Computed values

Ge2SeTe (space group R-3m, #166), under an applied pressure of 1 GPa
functional: PBEsol
volume per atom: 23.1 Å^3/atom

lead bromide PbBr2 (space group Pnma, #62), +1% uniaxial deformation along [100]
functional: r2SCAN+rVV10
volume per atom: 35.9 Å^3/atom

CrGaO3 (space group R32), +2.25% biaxial strain in the (0001) plane
functional: PBEsol
volume per atom: 9.8 Å^3/atom

hafnium vanadium oxide HfVO4 (space group Cmmm, #65)
functional: PET-OMat-S (machine-learned potential)
volume per atom: 11.5 Å^3/atom

CoPd (space group P4/mmm)
functional: PBE
volume per atom: 13.4 Å^3/atom

copper oxide CuO (space group Fm-3m, #225)
functional: LDA
volume per atom: 8.9 Å^3/atom
measured: CuO (C2/c): volume 10.11 Å³/atom (diffraction)

hafnium zirconium sulfide HfZr3S8 (space group I-42m, #121), under an applied pressure of 1 GPa
functional: r²SCAN
volume per atom: 20.7 Å^3/atom

ZrSi3C4 (space group R3m)
functional: PET-OMAD-S+D3(BJ) (machine-learned potential)
volume per atom: 11.5 Å^3/atom

intermetallic Sm2CoNiIn (space group Pbam, #55)
functional: PBE
volume per atom: 21.2 Å^3/atom

intermetallic ThGa2 (space group P6/mmm, #191), ε_biax = -1.5% in the (0001) plane
functional: LDA
volume per atom: 20.8 Å^3/atom
measured: unstrained ThGa2 (P6/mmm): volume 22.17 Å³/atom (diffraction)

HfO8SiZr2 (space group Pmmm, #47), under an applied pressure of 7.5 GPa
functional: PBEsol
volume per atom: 11.2 Å^3/atom

gallium aluminum phosphide Ga5AlP6 (space group C222, #21), ε_biax = -2.4% in the (001) plane
functional: r²SCAN
volume per atom: 19.7 Å^3/atom

AsCdClHg (space group R3m, #160)
functional: PBE
volume per atom: 31.7 Å^3/atom

zinc antimonide Zn3Sb2 (space group Pn-3m, #224), under an applied pressure of 1.5 GPa
functional: PBEsol
volume per atom: 23.7 Å^3/atom

ErPt5 (space group P6/mmm)
functional: PBEsol
volume per atom: 17.7 Å^3/atom

magnesium copper oxide Mg5CuO6 (space group Cmmm, #65), under an applied pressure of 5 GPa
functional: r²SCAN
volume per atom: 9.0 Å^3/atom

rock-salt CNb (space group Fm-3m, #225)
functional: rev-vdW-DF2
volume per atom: 11.3 Å^3/atom
measured: volume 11.16 Å³/atom (diffraction)

B2NP (space group P3m1, #156), -1% uniaxial deformation along [1-100]
functional: PBEsol
volume per atom: 8.6 Å^3/atom

C2HfN2Zr3 (space group Cm, #8)
functional: PET-OMAD-S (machine-learned potential)
volume per atom: 12.1 Å^3/atom

Cd2Hg3Se2Te3 (space group Imm2, #44), ε_biax = -1.5% in the (001) plane
functional: PET-OMat-S (machine-learned potential)
volume per atom: 33.8 Å^3/atom

PbCdTe2 (space group R-3m), -1.5% biaxial strain in the (0001) plane
functional: PBEsol
volume per atom: 29.7 Å^3/atom

cadmium zinc oxide CdZnO2 (space group R3m, #160)
functional: SevenNet-l3i5+D3(BJ) (machine-learned potential)
volume per atom: 14.3 Å^3/atom

β-tridymite SiO2 (space group P63/mmc), +0.8% biaxial strain in the (10-10) plane
functional: non-SCC DFTB (tight binding)
volume per atom: 16.3 Å^3/atom
measured: unstrained SiO2 (P63/mmc): volume 15.23 Å³/atom (diffraction)

GeO6Si2 (space group C2, #5), ε_biax = +1.5% in the (001) plane
functional: PBE
volume per atom: 14.0 Å^3/atom